With rev-vdW-DF2, we obtain for rock-salt CdSe a mass per unit volume of 6.854 g cm⁻³, an avg. NN distance r_NN of 2.851 angstrom, a cell length a of 5.703 angstrom and an average nearest-neighbor distance at the 3-coordinate Cd site of 2.851 angstrom. In the lab, CdSe (cadmoselite, wurtzite type, P63mc) shows a density of 5.66 g/cm³ (X-ray density). Calculations on trigonal CoPdNi in P-3m1 with EAM (force field) yield a volume per atom of 12.5 Å^3/atom. With GGA-PBEsol, we obtain for tetragonal KLaZr2O6 in P4/mmm (at 2.5 GPa) a volume per atom of 13.7 Å^3/atom. With PBE0, we obtain for wurtzite Si0.5Ge0.5 (+1.5% biaxial strain in the (0001) plane) a computed electronic band gap of 1.54 eV. Measurements on Si0.5Ge0.5 (alloy, amorphous) find an optical gap of 1.45 eV (film, hydrogenated a-Si,Ge:H, about 50 at.% Ge, glow discharge, Tauc plot). With GGA-PBE, we obtain for cubic Co3PbC in Pm-3m an elastic constant C44 of 66.56 GPa, a maximum spin magnetic moment on a single atom of 0.742 Bohr magnetons, a ν_VRH of 0.318, a polycrystalline P-wave velocity of 5.040 km s⁻¹, a polycrystalline transverse sound velocity of 2.605 km s⁻¹ and a θ_D from elastic constants of 380.7 K. With mBJ, we obtain for orthorhombic ordered Zr0.75Ti0.25O2 in Amm2 a computed electronic band gap of 3.63 eV. Calculations on rhombohedral Pt4Pd in R-3m (+0.8% biaxial strain in the (0001) plane) with GGA-PBE yield a D(E) averaged from about 0.2 eV below to about 0.2 eV above E_F of 1.902 states/eV per atom, a strain energy of 1.889 meV atom⁻¹ and a ⟨σ_∥⟩ (tension positive) of 2.326 GPa. With rev-vdW-DF2, we obtain for trigonal Ge2SbScTe5 in P3m1 (on the lattice of Ge2SbGaTe5) an avg. NN distance r_NN of 2.915 angstrom and an average nearest-neighbor distance at the 6-coordinate Sc site of 2.934 angstrom. Calculations on hexagonal Hf2Zr2CN3 in P-6m2 with PET-OMat-S (machine-learned potential) yield an elastic constant C44 of 71.48 GPa. Calculations on trigonal YScTi2O6 in P-3m1 (on the lattice of YScAl2O6) with GGA-PBE yield a total magnetic moment per atom of 0.08 μB per atom. Calculations on orthorhombic ordered Sn0.5Ge0.5Se0.75Te0.25 in Pmmm with GGA-PBE yield a cell length a of 4.235 angstrom, a lattice constant b of 5.951 angstrom, a length of lattice vector c of 8.468 angstrom, a mass per unit volume of 5.814 g cm⁻³ and an avg. NN distance r_NN of 2.955 angstrom. Calculations on rhombohedral ordered W0.5Mo0.5S2 in R3m (+1.5% biaxial strain in the (0001) plane) with r²SCAN yield a direction-averaged hole mass m_h (harmonic mean) of 0.573 mₑ. With GGA-PBE, we obtain for monoclinic Ti2NbMoS8 in C2/m (-1% biaxial strain in the (100) plane) a D(E) averaged from about 0.4 eV below to about 0.4 eV above E_F of 0.472 states/eV per atom. With PBE0@PBE, we obtain for ZnO (+0.5% uniaxial strain along [11-20]) a computed electronic band gap of 3.28 eV. When unstrained ZnO (P63mc) is measured, the band gap is 3.35 eV (300 K). Calculations on hexagonal TaWS4 in P-6m2 (+1% biaxial strain in the (0001) plane) with LDA yield a D(E) averaged from about 0.2 eV below to about 0.2 eV above E_F of 0.394 states/eV per atom. Calculations on tetragonal GeO2 (+3% biaxial strain in the (001) plane, other dimensions held) with r²SCAN yield a computed smallest direct gap of 1.835 eV. As measured, unstrained GeO2 (rutile, P42/mnm) has a band gap of 4.68 eV (10 K, optical absorption). With GGA-PBEsol, we obtain for hexagonal Cu6Ir3Pt in P-6m2 (-2.4% biaxial strain in the (0001) plane) a volume per atom of 12.5 Å^3/atom. Calculations on CoCuAl2 in R3m with PET-OMat-S (machine-learned potential) yield an E_f of -0.03 eV per atom. Calculations on cubic MoAu7 in Im-3m with GGA-PBE yield an E_f of 0.27 eV per atom. With LDA, we obtain for BaSrTiZrO6 in Pmmm (on the lattice of BaSrHfZrO6) a computed smallest direct gap of 2.166 eV. Calculations on trigonal PbSi2C2Sn in P3m1 with SevenNet-l3i5 (machine-learned potential) yield an E_f of 0.44 eV per atom. Calculations on WC-type NbN (at 5 GPa) with GGA-PBE yield a volume per atom of 10.8 Å^3/atom. Experimentally, NbN (P-6m2) at ambient pressure has a volume of 10.44 Å³/atom (diffraction). Calculations on Bi4SeS5 in P21/m with GGA-PBEsol yield an electron effective mass of 0.42 mₑ. With r2SCAN+rVV10, we obtain for cubic perovskite CsCaCl3 in Pm-3m (-3% biaxial strain in the (110) plane) a lowest q = 0 optical phonon frequency ν_opt (minus sign if imaginary) of 48.20 cm⁻¹. Calculations on a sheet of SnBi2Se4 with GGA-PBE (remark: doubtful) yield a conduction band minimum below the vacuum level of 5.57 eV. With GGA-PBEsol, we obtain for orthorhombic ordered Sn0.5Ge0.25Si0.25O2 in Cmmm (+4.5% biaxial strain in the (001) plane, other dimensions held) a computed electronic band gap of 0.33 eV. With TPSS, we obtain for orthorhombic InAl2PAs2 in Imm2 a direction-averaged hole mass m_h (harmonic mean) of 0.227 mₑ. With GGA-PBEsol, we obtain for body-centered cubic Na a mass per unit volume of 1.065 g cm⁻³, an avg. NN distance r_NN of 3.598 angstrom, a cell length a of 4.155 angstrom and an average nearest-neighbor distance at the 8-coordinate Na site of 3.598 angstrom. As measured, it has a density of 0.97 g/cm³ (bcc) and a = 4.235 Å (78 K, diffraction). With PBE+D3(BJ), we obtain for rhombohedral Mo4Te3 in R-3m a D(E) averaged from about 0.2 eV below to about 0.2 eV above E_F of 0.799 states/eV per atom. Calculations on trigonal ordered W0.25Mo0.75S1.75Te0.25 in P3m1 (+2% biaxial strain in the (0001) plane) with HSE06@PBE yield a computed electronic band gap of 0.61 eV. Calculations on orthorhombic ordered Hf0.25Zr0.75O2 in Amm2 (-0.5% biaxial strain in the (001) plane) with GGA-PBE yield a direction-averaged hole mass m_h (harmonic mean) of 1.281 mₑ, a strain energy of 1.111 meV atom⁻¹ and a ⟨σ_∥⟩ (tension positive) of -2.731 GPa. Calculations on Ti2InCN2 in Cm with PET-OMat-S (machine-learned potential) yield a volume per atom of 11.0 Å^3/atom.